Relaxed structures from a DFT study of Nb on Li's site in LiTaO3 (R3c)

They can include metastable forms and reference structures, such as a clean host or a free molecule. Learned potentials proposed many of the starting structures, and made any amorphous part.

A periodic cell (Li37NbO114Ta38, charge -2), relaxed in r2SCAN:
190
Lattice="7.706 10.3812 4.6005 12.8434 -1.483 -4.6005 -5.1374 11.8642 -4.6005" pbc="T T T"
Nb 7.694 10.381 -8.788
O 8.553 8.938 -7.357
O 6.017 10.349 -7.354
O 8.535 11.841 -7.353
Li 5.059 8.806 -6.791
Li 10.372 8.879 -6.793
Li 7.668 13.447 -6.796
Ta 10.227 5.949 -6.209
Ta 2.605 10.416 -6.21
Ta 10.281 14.783 -6.211
Ta 7.699 10.383 -6.111
O 12.21 2.999 -5.239
O 9.276 4.601 -5.217
O 6.789 5.731 -5.222
O 11.926 5.714 -5.239
O 4.499 7.462 -5.233
O 9.656 7.466 -5.18
O 1.545 9.061 -5.239
O 11.836 9.067 -5.229
O -0.947 10.174 -5.237
O 4.199 10.151 -5.175
O 1.909 11.916 -5.223
O 12.188 11.92 -5.228
O 4.127 13.498 -5.226
O 9.252 13.53 -5.18
O 6.777 14.621 -5.23
O 11.927 14.629 -5.227
O 9.637 16.372 -5.24
O 11.846 17.981 -5.234
O 6.726 9.014 -5.115
O 9.376 10.215 -5.122
O 7.003 11.917 -5.127
Li 10.28 2.934 -4.58
Li 2.568 7.442 -4.59
Li 12.818 7.408 -4.585
Li -0.033 11.873 -4.582
Li 5.112 11.85 -4.561
Li 10.273 11.89 -4.553
Li 7.723 16.299 -4.586
Li 12.86 16.333 -4.583
Li 7.727 7.398 -4.548
Ta 10.4 -0.095 -3.924
Ta 7.703 4.437 -3.891
Ta 12.83 4.466 -3.911
Ta 0.017 8.9 -3.912
Ta 5.16 8.89 -3.868
Ta 10.265 8.924 -3.869
Ta -2.706 13.286 -3.92
Ta 7.684 13.332 -3.869
Ta 12.849 13.349 -3.889
Ta 2.554 13.353 -3.887
Ta 10.264 17.779 -3.911
Ta 15.423 17.944 -3.92
O 8.641 -0.265 -2.902
O 5.778 1.521 -2.917
O 10.931 1.488 -2.926
O 3.577 3.127 -2.944
O 8.706 3.108 -2.932
O 13.828 3.158 -2.914
O 6.063 4.238 -2.931
O 11.188 4.224 -2.94
O 3.222 5.979 -2.934
O 8.347 5.978 -2.928
O 13.485 5.992 -2.941
O 6.12 7.544 -2.881
O 1.008 7.57 -2.94
O 11.284 7.578 -2.915
O -1.617 8.687 -2.913
O 3.483 8.681 -2.917
O 8.631 8.687 -2.894
O 13.756 8.703 -2.933
O 0.629 10.444 -2.939
O 5.77 10.427 -2.895
O 10.949 10.434 -2.887
O 16.046 10.441 -2.948
O -1.614 12.027 -2.929
O 3.56 12.025 -2.923
O 8.705 12.033 -2.898
O 13.84 12.034 -2.929
O 11.193 13.146 -2.927
O 16.336 13.149 -2.917
O 0.9 13.152 -2.931
O 6.036 13.169 -2.886
O -1.981 14.894 -2.908
O 3.203 14.874 -2.933
O 8.339 14.884 -2.915
O 13.502 14.887 -2.933
O 0.99 16.479 -2.915
O 6.129 16.463 -2.933
O 11.293 16.476 -2.94
O 16.451 16.512 -2.903
O 3.48 17.58 -2.944
O 8.612 17.582 -2.943
O 13.786 17.623 -2.928
O 10.892 19.294 -2.907
Li 7.726 1.444 -2.301
Li 5.133 5.905 -2.254
Li 10.276 5.923 -2.292
Li 15.394 5.913 -2.271
Li -0.013 5.959 -2.271
Li 2.556 10.377 -2.292
Li 7.701 10.38 -2.267
Li 12.862 10.392 -2.255
Li -0.05 14.831 -2.301
Li 5.112 14.841 -2.257
Li 10.273 14.84 -2.293
Li 15.433 14.868 -2.345
Li 7.732 19.275 -2.272
Ta 5.121 2.942 -1.567
Ta 10.274 2.929 -1.613
Ta 0.06 3.002 -1.639
Ta 2.564 7.42 -1.595
Ta 7.698 7.399 -1.578
Ta 12.837 7.411 -1.593
Ta 17.92 7.46 -1.633
Ta -0.033 11.879 -1.611
Ta 5.123 11.876 -1.58
Ta 10.286 11.869 -1.58
Ta 15.442 11.866 -1.565
Ta 2.549 16.338 -1.567
Ta 7.708 16.316 -1.594
Ta 12.871 16.33 -1.611
Ta 5.132 20.694 -1.637
O 1.927 0.035 -0.736
O 1.703 2.801 -0.666
O 17.254 8.982 -0.667
O 19.552 10.558 -0.74
O 4.138 19.371 -0.663
O 1.628 20.545 -0.738
O 4.127 1.653 -0.615
O 6.785 2.765 -0.625
O 4.491 4.503 -0.638
O 9.631 4.48 -0.644
O 1.572 6.083 -0.634
O 6.713 6.076 -0.607
O 11.842 6.078 -0.637
O 4.211 7.204 -0.637
O 9.356 7.197 -0.63
O 14.49 7.22 -0.633
O 1.907 8.95 -0.639
O 7.058 8.944 -0.629
O 12.2 8.947 -0.637
O 4.12 10.542 -0.629
O 9.271 10.543 -0.63
O 14.401 10.541 -0.635
O 17.055 11.65 -0.62
O 1.627 11.663 -0.642
O 6.779 11.659 -0.63
O 11.925 11.677 -0.611
O 4.471 13.394 -0.612
O 9.633 13.407 -0.632
O 14.758 13.393 -0.621
O 1.566 14.985 -0.622
O 6.696 14.996 -0.636
O 11.851 15.002 -0.642
O 4.215 16.104 -0.634
O 9.36 16.12 -0.64
O 1.932 17.84 -0.612
O 7.044 17.842 -0.634
Li 7.705 4.434 0.039
Li 5.124 8.891 0.006
Li 10.279 8.891 0.003
Li 2.555 13.352 0.044
Li 7.702 13.358 0
Li 12.851 13.354 0.045
Li 2.583 4.438 0.06
Li 15.41 8.929 0.062
Li 5.116 17.79 0.062
Ta 5.122 5.932 0.714
Ta 10.263 5.897 0.69
Ta 2.54 10.403 0.691
Ta 7.703 10.382 0.704
Ta 12.847 10.372 0.714
Ta 5.138 14.843 0.711
Ta 10.304 14.842 0.689
O 10.933 7.442 1.641
O 5.751 7.483 1.637
O 8.688 9.033 1.646
O 3.542 9.052 1.642
O 11.188 10.147 1.639
O 8.379 11.914 1.642
O 6.164 13.52 1.636
O 8.631 14.655 1.64
O 3.484 5.733 1.671
O 13.838 9.054 1.671
O 6.041 10.206 1.65
O 5.785 16.359 1.672
Li 7.657 7.394 2.324
Li 10.314 11.842 2.32
Li 5.133 11.921 2.321

A periodic cell (Li37NbO114Ta38, charge -1, atomic moments summing to 0.8 μB), relaxed in r2SCAN with forces of up to 0.13 eV/Å left:
190
Lattice="7.706 10.3812 4.6005 12.8434 -1.483 -4.6005 -5.1374 11.8642 -4.6005" pbc="T T T"
Nb 7.815 10.332 -8.8
O 6.069 10.471 -7.46
O 8.553 11.836 -7.372
O 8.528 8.897 -7.317
Li 5.112 8.866 -6.82
Li 10.368 8.872 -6.766
Li 7.673 13.435 -6.795
Ta 10.231 5.936 -6.183
Ta 2.574 10.377 -6.173
Ta 10.283 14.791 -6.193
Ta 7.739 10.399 -6.098
O 12.197 2.995 -5.214
O 9.269 4.598 -5.206
O 6.797 5.732 -5.214
O 11.927 5.711 -5.222
O 4.496 7.472 -5.222
O 9.659 7.466 -5.171
O 6.7 9.049 -5.157
O 1.566 9.055 -5.219
O 11.847 9.062 -5.205
O -0.933 10.16 -5.223
O 4.21 10.173 -5.2
O 1.921 11.909 -5.217
O 12.199 11.916 -5.211
O 4.132 13.501 -5.214
O 9.26 13.533 -5.168
O 6.776 14.629 -5.21
O 11.931 14.63 -5.204
O 9.642 16.373 -5.216
O 11.849 17.969 -5.22
O 9.393 10.227 -5.122
O 7.016 11.928 -5.127
Li 10.274 2.966 -4.56
Li 2.576 7.421 -4.559
Li 7.719 7.419 -4.554
Li 12.828 7.404 -4.566
Li -0.015 11.86 -4.566
Li 7.724 16.302 -4.562
Li 12.867 16.333 -4.561
Li 5.117 11.863 -4.532
Li 10.287 11.897 -4.528
Ta 10.261 -0.007 -3.882
Ta 7.702 4.445 -3.868
Ta 12.834 4.466 -3.889
Ta -0.001 8.895 -3.876
Ta 5.153 8.898 -3.867
Ta -2.642 13.282 -3.888
Ta 7.69 13.332 -3.855
Ta 2.563 13.35 -3.869
Ta 12.849 13.362 -3.877
Ta 10.266 17.781 -3.889
Ta 15.453 17.906 -3.922
Ta 10.276 8.915 -3.848
O 8.614 -0.202 -2.918
O 5.779 1.525 -2.902
O 10.921 1.51 -2.913
O 3.579 3.123 -2.919
O 8.707 3.115 -2.915
O 13.835 3.154 -2.9
O 6.062 4.246 -2.915
O 11.189 4.229 -2.919
O 3.221 5.98 -2.916
O 8.354 5.98 -2.914
O 13.487 5.991 -2.925
O 1.01 7.569 -2.924
O 6.135 7.563 -2.895
O 11.284 7.576 -2.896
O -1.622 8.691 -2.893
O 3.486 8.686 -2.912
O 8.632 8.693 -2.893
O 13.76 8.697 -2.918
O 0.64 10.435 -2.922
O 5.774 10.429 -2.893
O 10.948 10.432 -2.874
O 16.052 10.431 -2.921
O -1.593 12.003 -2.903
O 3.568 12.023 -2.91
O 8.712 12.034 -2.883
O 13.849 12.03 -2.912
O 0.908 13.142 -2.918
O 11.202 13.143 -2.91
O 16.338 13.143 -2.904
O 6.042 13.164 -2.876
O -1.957 14.892 -2.884
O 3.21 14.869 -2.915
O 8.344 14.887 -2.899
O 13.503 14.888 -2.916
O 0.999 16.477 -2.907
O 6.135 16.466 -2.911
O 11.296 16.483 -2.921
O 16.462 16.489 -2.901
O 3.488 17.576 -2.929
O 8.625 17.588 -2.915
O 13.8 17.628 -2.921
O 10.911 19.327 -2.919
Li 7.699 1.48 -2.251
Li -0.002 5.945 -2.255
Li 5.137 5.922 -2.251
Li 10.278 5.929 -2.271
Li 15.392 5.911 -2.255
Li 2.565 10.377 -2.272
Li 7.705 10.382 -2.252
Li -0.027 14.829 -2.276
Li 10.282 14.84 -2.268
Li 15.431 14.862 -2.28
Li 7.723 19.27 -2.258
Li 12.857 10.385 -2.245
Li 5.12 14.836 -2.238
Ta 5.129 2.95 -1.555
Ta 0.032 2.993 -1.603
Ta 10.271 2.954 -1.578
Ta 2.569 7.417 -1.578
Ta 7.705 7.405 -1.567
Ta 12.842 7.41 -1.573
Ta 17.922 7.428 -1.628
Ta -0.015 11.873 -1.582
Ta 5.133 11.869 -1.565
Ta 10.287 11.864 -1.562
Ta 15.409 11.869 -1.574
Ta 2.56 16.329 -1.554
Ta 7.712 16.305 -1.57
Ta 12.874 16.344 -1.597
Ta 5.136 20.68 -1.621
O 1.986 0.046 -0.726
O 4.163 19.32 -0.665
O 1.639 20.561 -0.715
O 4.147 1.661 -0.585
O 1.661 2.759 -0.629
O 6.794 2.762 -0.614
O 4.489 4.505 -0.62
O 9.622 4.491 -0.623
O 1.57 6.084 -0.62
O 6.709 6.083 -0.606
O 11.845 6.075 -0.622
O 4.215 7.208 -0.621
O 9.358 7.201 -0.615
O 14.497 7.215 -0.621
O 1.913 8.949 -0.623
O 7.064 8.944 -0.618
O 12.21 8.947 -0.622
O 17.319 8.964 -0.636
O 4.126 10.54 -0.614
O 9.276 10.543 -0.607
O 14.414 10.539 -0.618
O 19.586 10.505 -0.624
O 1.644 11.664 -0.622
O 6.787 11.655 -0.613
O 11.934 11.672 -0.599
O 17.062 11.657 -0.611
O 4.484 13.388 -0.594
O 9.641 13.403 -0.611
O 14.763 13.394 -0.611
O 1.567 14.982 -0.611
O 6.707 14.987 -0.604
O 11.854 15.013 -0.621
O 4.221 16.089 -0.615
O 9.36 16.112 -0.613
O 1.931 17.837 -0.606
O 7.059 17.84 -0.613
Li 5.134 8.895 0.015
Li 10.285 8.893 0.018
Li 7.714 13.345 0.032
Li 2.565 13.351 0.046
Li 2.57 4.428 0.067
Li 7.701 4.441 0.056
Li 15.406 8.895 0.051
Li 12.85 13.359 0.052
Li 5.138 17.76 0.072
Ta 5.124 5.924 0.725
Ta 10.271 5.905 0.713
Ta 2.545 10.397 0.707
Ta 7.703 10.377 0.724
Ta 12.846 10.376 0.731
Ta 5.143 14.831 0.735
Ta 10.306 14.835 0.711
O 3.488 5.734 1.688
O 10.948 7.448 1.651
O 5.764 7.473 1.659
O 3.545 9.047 1.663
O 8.695 9.031 1.675
O 13.848 9.054 1.686
O 11.198 10.139 1.655
O 6.039 10.19 1.657
O 8.361 11.901 1.681
O 6.147 13.496 1.687
O 8.638 14.626 1.681
O 5.793 16.351 1.691
Li 7.674 7.384 2.326
Li 10.302 11.834 2.338
Li 5.124 11.873 2.318

A periodic cell (Li37NbO114Ta38, charge +1, atomic moments summing to 0.8 μB), relaxed in r2SCAN:
190
Lattice="7.706 10.3812 4.6005 12.8434 -1.483 -4.6005 -5.1374 11.8642 -4.6005" pbc="T T T"
Nb 7.829 10.416 -8.848
O 6.089 10.519 -7.578
O 8.387 8.895 -7.506
O 8.662 11.821 -7.4
Li 5.116 8.883 -6.862
Li 10.304 8.872 -6.829
Li 7.683 13.427 -6.825
Ta 10.276 5.926 -6.176
Ta 2.551 10.36 -6.172
Ta 10.282 14.82 -6.192
Ta 7.715 10.432 -6.146
O 12.19 3.01 -5.225
O 9.268 4.608 -5.224
O 6.785 5.726 -5.232
O 11.92 5.725 -5.227
O 4.489 7.463 -5.233
O 9.63 7.463 -5.231
O 1.56 9.047 -5.222
O 6.684 9.069 -5.223
O 11.841 9.054 -5.227
O -0.919 10.171 -5.234
O 4.205 10.182 -5.231
O 9.366 10.185 -5.208
O 1.917 11.908 -5.222
O 7.011 11.943 -5.193
O 12.198 11.913 -5.228
O 4.128 13.508 -5.227
O 9.268 13.528 -5.209
O 6.777 14.638 -5.225
O 11.93 14.624 -5.221
O 9.645 16.369 -5.229
O 11.856 17.968 -5.216
Li 10.274 2.985 -4.572
Li 2.57 7.412 -4.564
Li 7.7 7.427 -4.577
Li 12.84 7.413 -4.57
Li -0.002 11.856 -4.574
Li 10.274 11.875 -4.564
Li 7.719 16.313 -4.572
Li 12.826 16.307 -4.574
Li 5.116 11.869 -4.549
Ta 10.167 0.054 -3.9
Ta 7.706 4.456 -3.882
Ta 12.849 4.455 -3.881
Ta -0.01 8.888 -3.874
Ta 5.149 8.902 -3.89
Ta 10.27 8.903 -3.879
Ta 2.556 13.333 -3.891
Ta 7.694 13.347 -3.874
Ta -2.531 13.36 -3.894
Ta 12.832 13.358 -3.891
Ta 15.401 17.703 -3.921
Ta 10.266 17.792 -3.888
O 8.585 -0.174 -2.922
O 5.777 1.537 -2.927
O 10.913 1.523 -2.925
O 3.567 3.127 -2.922
O 8.707 3.123 -2.931
O 13.852 3.136 -2.924
O 11.196 4.236 -2.93
O 6.055 4.251 -2.932
O 3.212 5.979 -2.927
O 8.351 5.982 -2.928
O 13.486 5.983 -2.931
O 0.997 7.575 -2.923
O 6.14 7.578 -2.925
O 11.277 7.575 -2.924
O -1.663 8.685 -2.931
O 3.487 8.686 -2.931
O 8.626 8.693 -2.924
O 13.76 8.691 -2.929
O 0.633 10.428 -2.93
O 5.771 10.435 -2.92
O 10.921 10.43 -2.92
O 16.048 10.432 -2.935
O -1.595 12 -2.928
O 3.566 12.029 -2.924
O 8.708 12.032 -2.92
O 13.843 12.023 -2.926
O 0.908 13.139 -2.932
O 11.196 13.143 -2.926
O 16.328 13.141 -2.926
O 6.051 13.156 -2.904
O -1.89 14.915 -2.93
O 3.213 14.875 -2.929
O 8.343 14.886 -2.919
O 13.49 14.881 -2.931
O 16.409 16.435 -2.935
O 1.007 16.478 -2.928
O 6.137 16.471 -2.924
O 11.283 16.479 -2.926
O 3.494 17.589 -2.927
O 8.628 17.587 -2.923
O 13.77 17.6 -2.934
O 10.91 19.341 -2.934
Li -0.001 5.945 -2.267
Li 5.137 5.94 -2.269
Li 10.275 5.933 -2.283
Li 15.401 5.93 -2.267
Li 2.566 10.376 -2.279
Li 7.702 10.383 -2.273
Li 12.836 10.376 -2.271
Li 0.004 14.835 -2.273
Li 5.137 14.828 -2.261
Li 10.269 14.833 -2.278
Li 15.405 14.815 -2.257
Li 7.725 19.263 -2.275
Li 7.681 1.504 -2.248
Ta 5.18 20.682 -1.652
Ta 0.018 3.013 -1.623
Ta 5.143 2.98 -1.585
Ta 10.272 2.959 -1.587
Ta 2.576 7.42 -1.587
Ta 7.704 7.417 -1.583
Ta 12.838 7.416 -1.586
Ta 17.943 7.422 -1.613
Ta -0.011 11.862 -1.586
Ta 5.138 11.866 -1.579
Ta 10.276 11.863 -1.582
Ta 15.381 11.87 -1.609
Ta 2.577 16.28 -1.607
Ta 7.706 16.307 -1.58
Ta 12.842 16.317 -1.584
O 1.93 0.049 -0.701
O 4.159 1.657 -0.613
O 1.638 2.74 -0.629
O 6.791 2.765 -0.63
O 4.493 4.511 -0.63
O 9.616 4.495 -0.631
O 1.563 6.092 -0.631
O 6.702 6.097 -0.623
O 11.841 6.083 -0.633
O 4.217 7.216 -0.622
O 9.355 7.204 -0.627
O 14.491 7.204 -0.632
O 1.921 8.948 -0.629
O 7.064 8.949 -0.628
O 12.204 8.948 -0.629
O 17.331 8.969 -0.645
O 4.128 10.544 -0.621
O 9.272 10.546 -0.625
O 14.418 10.539 -0.627
O 19.618 10.492 -0.583
O 1.64 11.659 -0.631
O 6.782 11.655 -0.622
O 11.927 11.66 -0.627
O 17.076 11.666 -0.649
O 4.49 13.397 -0.617
O 9.634 13.398 -0.623
O 14.77 13.392 -0.628
O 1.567 14.986 -0.629
O 6.703 14.991 -0.612
O 11.844 14.989 -0.624
O 4.215 16.105 -0.626
O 9.353 16.108 -0.622
O 1.911 17.836 -0.641
O 7.058 17.847 -0.63
O 4.136 19.427 -0.637
O 1.67 20.609 -0.634
Li 2.57 4.451 0.036
Li 7.693 4.452 0.024
Li 5.141 8.904 0.017
Li 10.275 8.899 -0.005
Li 15.393 8.881 0.025
Li 2.567 13.345 0.022
Li 7.706 13.341 0.013
Li 12.848 13.344 0.032
Li 5.148 17.781 0.034
Ta 5.132 5.936 0.718
Ta 10.267 5.896 0.687
Ta 2.552 10.388 0.701
Ta 7.708 10.379 0.716
Ta 12.849 10.387 0.714
Ta 5.133 14.829 0.718
Ta 10.295 14.832 0.704
O 10.941 7.45 1.649
O 3.492 5.745 1.681
O 5.782 7.473 1.68
O 8.714 9.046 1.662
O 3.566 9.062 1.676
O 13.841 9.057 1.677
O 6.057 10.18 1.67
O 11.199 10.165 1.663
O 8.348 11.912 1.675
O 6.133 13.496 1.69
O 8.628 14.628 1.679
O 5.783 16.356 1.679
Li 7.706 7.413 2.279
Li 5.119 11.848 2.275
Li 10.274 11.849 2.311

A periodic cell (Li37NbO114Ta38, charge +3, atomic moments summing to 0.8 μB), relaxed in r2SCAN:
190
Lattice="7.706 10.3812 4.6005 12.8434 -1.483 -4.6005 -5.1374 11.8642 -4.6005" pbc="T T T"
Nb 7.723 10.457 -9.108
O 8.293 9.022 -7.677
O 6.157 10.558 -7.634
O 8.631 11.633 -7.612
Li 5.117 8.905 -6.902
Li 10.272 8.893 -6.894
Li 7.706 13.367 -6.885
Ta 10.294 5.936 -6.175
Ta 2.545 10.35 -6.169
Ta 10.258 14.848 -6.179
Ta 7.689 10.386 -6.106
O 9.617 7.479 -5.259
O 6.706 9.041 -5.254
O 4.223 10.173 -5.259
O 9.348 10.187 -5.256
O 9.258 13.495 -5.261
O 12.193 3.006 -5.237
O 9.27 4.616 -5.234
O 6.787 5.723 -5.244
O 11.925 5.727 -5.228
O 4.493 7.466 -5.244
O 1.56 9.04 -5.222
O 11.828 9.062 -5.242
O -0.917 10.172 -5.241
O 1.919 11.9 -5.222
O 7.03 11.912 -5.244
O 12.198 11.916 -5.239
O 4.123 13.503 -5.239
O 6.783 14.615 -5.246
O 11.912 14.62 -5.233
O 9.626 16.364 -5.226
O 11.85 17.958 -5.23
Li 10.279 2.992 -4.598
Li 2.562 7.405 -4.574
Li 7.706 7.401 -4.563
Li 12.846 7.418 -4.577
Li 0.018 11.837 -4.594
Li 5.113 11.866 -4.558
Li 10.278 11.873 -4.569
Li 7.701 16.315 -4.578
Li 12.802 16.296 -4.598
Ta 10.118 0.072 -3.908
Ta 7.723 4.449 -3.9
Ta 12.846 4.445 -3.877
Ta -0.012 8.895 -3.875
Ta 5.109 8.894 -3.881
Ta 10.282 8.88 -3.883
Ta 2.554 13.323 -3.898
Ta -2.439 13.408 -3.928
Ta 7.71 13.368 -3.88
Ta 12.829 13.363 -3.899
Ta 15.394 17.659 -3.95
Ta 10.272 17.802 -3.88
O 8.573 -0.169 -2.913
O 5.771 1.533 -2.942
O 10.919 1.517 -2.947
O 3.561 3.128 -2.939
O 8.705 3.117 -2.945
O 13.859 3.111 -2.948
O 6.052 4.247 -2.941
O 11.192 4.227 -2.941
O 3.211 5.988 -2.946
O 8.347 5.977 -2.939
O 13.486 5.971 -2.933
O 0.994 7.579 -2.928
O 6.138 7.584 -2.945
O 11.275 7.564 -2.939
O -1.671 8.688 -2.942
O 3.475 8.694 -2.937
O 8.623 8.69 -2.946
O 13.755 8.682 -2.943
O 0.632 10.433 -2.938
O 5.774 10.429 -2.949
O 10.905 10.427 -2.947
O 16.051 10.425 -2.942
O -1.58 12.017 -2.95
O 3.567 12.024 -2.935
O 8.708 12.027 -2.947
O 13.841 12.021 -2.936
O 0.909 13.144 -2.94
O 6.062 13.136 -2.939
O 11.195 13.145 -2.935
O 16.333 13.134 -2.937
O -1.884 14.887 -2.933
O 3.214 14.876 -2.936
O 8.355 14.884 -2.937
O 13.493 14.886 -2.948
O 1.005 16.477 -2.94
O 6.145 16.466 -2.941
O 11.286 16.479 -2.94
O 16.396 16.465 -2.923
O 3.493 17.59 -2.939
O 8.632 17.59 -2.93
O 13.764 17.609 -2.95
O 10.915 19.351 -2.947
Li 10.273 5.924 -2.296
Li 15.386 5.919 -2.285
Li -0.009 5.988 -2.286
Li 5.139 5.954 -2.281
Li 2.56 10.38 -2.287
Li 7.703 10.381 -2.284
Li 12.82 10.368 -2.285
Li 0.025 14.842 -2.253
Li 5.152 14.812 -2.282
Li 10.272 14.836 -2.304
Li 15.407 14.803 -2.256
Li 7.735 19.254 -2.289
Li 7.666 1.509 -2.243
Ta 0.067 3.091 -1.705
Ta 17.902 7.407 -1.658
Ta 5.195 20.656 -1.675
Ta 10.274 2.942 -1.601
Ta 5.159 3.004 -1.629
Ta 2.56 7.409 -1.583
Ta 7.704 7.415 -1.596
Ta 12.845 7.41 -1.586
Ta -0.016 11.869 -1.595
Ta 5.138 11.859 -1.593
Ta 10.273 11.862 -1.597
Ta 15.364 11.862 -1.628
Ta 2.588 16.269 -1.634
Ta 7.702 16.319 -1.583
Ta 12.864 16.335 -1.609
O 1.884 0.008 -0.664
O 4.139 1.625 -0.661
O 17.078 11.661 -0.663
O 1.898 17.858 -0.665
O 1.688 20.632 -0.669
O 1.636 2.735 -0.642
O 6.776 2.751 -0.645
O 4.481 4.492 -0.634
O 9.616 4.483 -0.64
O 1.55 6.086 -0.644
O 6.688 6.098 -0.641
O 11.835 6.082 -0.645
O 4.208 7.206 -0.632
O 9.35 7.2 -0.639
O 14.495 7.193 -0.644
O 1.922 8.946 -0.636
O 7.062 8.946 -0.639
O 12.201 8.939 -0.634
O 17.35 8.952 -0.636
O 4.129 10.541 -0.635
O 9.267 10.546 -0.639
O 14.418 10.533 -0.631
O 19.609 10.48 -0.614
O 11.92 11.642 -0.642
O 1.641 11.663 -0.637
O 6.785 11.65 -0.643
O 4.505 13.399 -0.636
O 9.632 13.397 -0.635
O 14.776 13.39 -0.644
O 1.562 15.001 -0.642
O 6.706 14.993 -0.625
O 11.859 14.985 -0.641
O 4.21 16.113 -0.627
O 9.358 16.105 -0.643
O 7.061 17.85 -0.637
O 4.135 19.432 -0.637
Li 7.704 13.333 -0.059
Li 7.68 4.448 -0.004
Li 2.56 4.48 0.023
Li 5.14 8.898 -0.027
Li 10.267 8.899 -0.036
Li 15.376 8.863 0.012
Li 12.86 13.32 -0.003
Li 2.576 13.357 0
Li 5.167 17.78 0.023
Ta 5.129 5.926 0.705
Ta 10.26 5.878 0.668
Ta 2.538 10.404 0.68
Ta 7.706 10.374 0.699
Ta 12.846 10.376 0.707
Ta 5.13 14.834 0.707
Ta 10.345 14.846 0.653
O 10.941 7.438 1.645
O 3.482 5.721 1.669
O 5.775 7.464 1.667
O 3.556 9.059 1.668
O 8.716 9.053 1.655
O 13.847 9.052 1.672
O 6.06 10.178 1.664
O 11.197 10.164 1.67
O 8.342 11.912 1.669
O 6.139 13.501 1.684
O 8.636 14.664 1.655
O 5.769 16.371 1.667
Li 7.699 7.415 2.234
Li 10.281 11.849 2.246
Li 5.114 11.86 2.24
